Calculated properties

When VSnS3Se (P3m1) is calculated with rVV10, the crystal density is 4.493 g cm⁻³, the avg. NN distance rNN is 2.564 Å, the cell parameter a is 3.505 Å, the lattice parameter c is 23.95 Å and the average distance from the Sn site to its 6 nearest neighbors is 2.683 Å.

We ran HSE on Ni3Rh3Al2 (Pmmm, No. 47) (remark: doubtful) and found that its formation energy per atom is -0.71 eV atom⁻¹.

We ran HSE on Mn2Fe3Ge (P6_3/mmc, No. 194) and found that its calculated bandgap is 0.00 eV.

We ran r2SCAN+rVV10 on Mo3S2Te4 (P3m1, No. 156) (lattice parameters set to Sn3S2Te4 values) and found that its net magnetic moment μ is 0.67 μ_B/atom.

When GaAl4BP6 (P3m1) is calculated with PET-OMAD-S (machine-learned potential), the elastic stiffness constant C44 is 40.76 GPa, the polycrystalline Poisson's ratio ν (Hill average) is 0.279, the HV (empirical estimate) is 6.876 GPa, the polycrystalline longitudinal sound velocity is 7.362 km/s, the transverse acoustic velocity vT in polycrystalline form is 4.074 km/s and the Debye temperature from elastic wave velocities is 507.5 K.

When Hf4TiSSe9 (P3m1, No. 156) is calculated with r2SCAN+D3(BJ) (remark: doubtful: the gap is so narrow that the bands may be inverted), the harmonic average of the effective mass of holes over crystal directions is 0.277 m₀.

When Zn2SnSiBi4 (I-4, No. 82) is calculated with optPBE-vdW, the electronic DOS in a window of about ±0.2 eV centered on the Fermi energy is 0.103 states/eV per atom.

We ran BEEF-vdW on Hf3Ti2S5Se5 (Cm, No. 8) (under biaxial strain of -2% in the (010) plane) and found that its elastic strain energy is 4.513 meV/atom and its average in-plane normal stress (+ tensile, − compressive) is -1.406 GPa.

We ran GGA-PBEsol on Ag2TiS3 (Cmc2_1, No. 36) and found that its calculated bandgap is 0.44 eV.

We ran r²SCAN on CdIn4P4S (R3m, No. 160) and found that its effective mass of electrons is 0.08 m₀.

When La4PSbAs2 (Cmmm, No. 65) ((001) biaxial strain, ε∥ = -2.25%, ε⊥ = 0) is calculated with TM, the electronic DOS in a window of about ±0.2 eV centered on the Fermi energy is 0.117 states/eV per atom.

When Cs3K2AuSb2 (R-3m, No. 166) is calculated with PET-OMat-S (machine-learned potential), the min. optical phonon freq. at Γ (imag. as negative) is 32.28 cm^-1.

When C16H24B2P2 (P-1) (at 2 GPa) is calculated with r2SCAN+D3(BJ), the harmonic average of the effective mass of holes over crystal directions is 1.578 m₀.

We ran HSE06@PBE on GaAl3N4 (P-43m) and found that its calculated direct band gap is 4.683 eV. In the lab, Al0.75Ga0.25N (alloy, wurtzite, P63mc) shows a band gap of 5.25 eV (film, 300 K, deep-UV photoluminescence).

We ran SevenNet-l3i5 (machine-learned potential) on LaAg3Sb2 (P-3m1) (+3.38% shear strain between [1-100] and [11-20]) and found that its elastic strain energy is 1.080 meV/atom and its shear stress is 0.427 GPa.

We ran PET-OMat-S (machine-learned potential) on Hf2NbGe2 (P4/mbm, No. 127) and found that its bulk modulus B0 is 152 GPa.

When Ru2Nb2C3 (C2/m, No. 12) is calculated with GGA-PBEsol, the volume is 11.7 Å3/atom.

We ran HSE on Pb2ScBiO6 (Fm-3m, No. 225) and found that its effective mass of electrons is 0.38 m₀.

When Cs2MoF6 (P-3m1, No. 164) is calculated with r²SCAN, the net magnetic moment μ is 0.22 μ_B/atom.

We ran rev-vdW-DF2 on GeSn2Zn3O6 (P4mm, No. 99) and found that its formation energy per atom is -1.26 eV atom⁻¹.

When Sn2SeTe (Pmn2_1, No. 31) is calculated with HSE12, the calculated bandgap is 0.93 eV.

We ran v2-sregTM on ZrMo2SnSe8 (P2/m, No. 10) (under 2 GPa) and found that its electronic DOS in a window of about ±0.4 eV centered on the Fermi energy is 0.423 states/eV per atom.

We ran r²SCAN on FeCo4Mn (P6/mmm, No. 191) and found that its volume is 11.6 Å3/atom.

When Mg7Sn (Fm-3m, No. 225) is calculated with HSE, the electronic DOS in a window of about ±0.2 eV centered on the Fermi energy is 0.289 states/eV per atom.

When TiMoNbO6 (P-31c, No. 163) is calculated with MACE-MPA-0 (machine-learned potential) (remark: not the ground state), the min. optical phonon freq. at Γ (imag. as negative) is -72.69 cm^-1.

We ran MS-PBEl on Cd7HgS7Se (R3m, No. 160) and found that its calculated bandgap is 0.50 eV.

When Li2UTe3 (C2/m, No. 12) is calculated with GGA-PBEsol, the formation energy per atom is -0.74 eV atom⁻¹.

We ran r²SCAN on Sr2ZrO2Te2 (I4/mmm, No. 139) and found that its harmonic average of the effective mass of holes over crystal directions is 0.347 m₀ and its median energy of optical transitions is 4.759 eV.

We ran GGA-PBEsol on Mn2Pd3 (I4/mmm, No. 139) (parallel (FM) spin order) and found that its net magnetic moment μ is 1.78 μ_B/atom.

We ran r²SCAN on K5HBr4 (R-3m, No. 166) and found that its formation energy per atom is -1.70 eV atom⁻¹.

We ran r²SCAN on Sr4ZnCd (P4/nmm, No. 129) and found that its electronic DOS in a window of about ±0.4 eV centered on the Fermi energy is 0.810 states/eV per atom.

When Ti2SiGeO8 (Pmma, No. 51) is calculated with r²SCAN, the formation energy per atom is -2.83 eV atom⁻¹.